| crystal | symmetry | case | method | remark | result | measured |
|---|---|---|---|---|---|---|
| FeCo2Pt | P4/mmm | - | LDA | - | net spin moment 1.56 μB per atom | - |
| LiI | P-3m1 | -0.5% uniaxial strain along [1-100] | rVV10 | without LO-TO splitting | ω_max(Γ) 291 1/cm | LiI (Fm-3m): highest zone-centre phonon 144 cm⁻¹ (film, far-infrared transmission) |